r2SCAN+D3(BJ) run on monoclinic strontium palladium platinum hydride (Sr2PdPtH8) [C2/m] finished: formation energy = -0.55 eV per atom
DFT-PBEsol run on BeCN2 [I-4m2] (remark: doubtful) finished: hole mass (harmonic mean over directions) = 0.749 m_e
PET-OMat-S (machine-learned potential) run on cubic cesium potassium lutetium chloride (Cs2KLuCl6) [Fm-3m] finished: formation energy = -2.34 eV per atom
DFT-PBEsol run on rhombohedral ordered In0.75Al0.25P [R3m] finished: volume = 24.1 Å³ per atom
r2SCAN+D4 run on monoclinic Cu2 Mg1 S1 Se3 Si1 [Cm] (remark: doubtful: it includes the strain energy of another functional's geometry) finished: formation energy = -0.70 eV per atom
r2SCAN0 run on Ag2In2SeSTe2 [C2] finished: energy of mixing from AgInSeTe and AgInSTe in the I212121 structure = -0.334 meV/atom
EAM (force field) run on hexagonal intermetallic CuAg [P-6m2] finished: bulk modulus = 113 GPa
DFT-r2SCAN run on trigonal Al8 As3 P4 Sb1 [P3m1] finished: lowest optical phonon at the zone centre (negative if imaginary) = 37.04 cm⁻¹
HISS run on L12 Au3Cu, +2.4% shear strain between [110] and [001] finished: lowest optical phonon at the zone centre (negative if imaginary) = 85.44 cm⁻¹
r2SCAN+D3(BJ) run on Ag2CaCl4 [C2/m] finished: electron effective mass = 0.45 electron masses
G0W0+BSE run on monoclinic sodium silver fluoride (NaAgF2) [P21/m], +2% uniaxial strain along [100], other dimensions held finished: binding energy of the lowest direct exciton = 1.348 eV, energy of the lowest bright exciton = 3.190 eV, refractive index at 589 nm with excitons = 1.650
DFT-r2SCAN run on Sr2SbBr [I41/amd] (remark: doubtful) finished: electron effective mass = 0.40 electron masses
DFT-r2SCAN run on monoclinic Se5 Si1 Sr2 [Cm], on the lattice of Ba2SiSe5 (remark: without LO-TO splitting) finished: highest zone-center phonon = 454 cm⁻¹
DFT-r2SCAN run on B19 VPt finished: volume = 14.0 Å³ per atom; vs lab value: VPt (P4/mmm): volume 14.08 Å³/atom (diffraction)
DFT-PBEsol run on monoclinic barium strontium calcium oxide (BaSr3CaO5) [Cm] (remark: doubtful) finished: hole mass (harmonic mean over directions) = 1.682 m_e
PET-OMAD-S (machine-learned potential) run on monoclinic C3 Ge1 Si5 Sn3 [Cm], -1.5% biaxial strain in the (001) plane finished: energy relative to the unstrained cell = 5.795 meV/atom, mean in-plane stress, positive in tension = -3.456 GPa
DFT-r2SCAN run on orthorhombic zirconium vanadium boride (Zr2VB4) [Immm], +2.4% biaxial strain in the (001) plane, other dimensions held (remark: without LO-TO splitting) finished: highest zone-center phonon = 847 cm⁻¹
DFT-HSE06 run on PtPd2Cu [Cmmm] finished: lowest optical phonon at the zone centre (negative if imaginary) = 89.14 cm⁻¹
DFT-HSE06 run on tetragonal intermetallic NbAg3 [P4/nmm] finished: formation energy = 0.17 eV per atom
DFT-HSE06 run on orthorhombic silver palladium oxide (AgPdO2) [Pmmm] finished: density of states within about 0.2 eV of the Fermi level = 0.212 states/eV per atom, mean Fermi velocity = 5.344 10⁵ m/s
DFT-HSE06 run on rhombohedral intermetallic SrAg2Ga [R-3m] finished: bulk modulus = 42 GPa
MACE-MPA-0 (machine-learned potential) run on Y3Au2CuAl3 [P-62m] finished: bulk modulus = 82 GPa
PET-OMAD-S (machine-learned potential) run on orthorhombic C1 Si3 [Cmcm] finished: volume = 14.8 Å³ per atom
DFT-r2SCAN run on orthorhombic Cs1 K2 O4 Rb1 Zn2 [Amm2] (remark: doubtful) finished: hole mass (harmonic mean over directions) = 1.662 m_e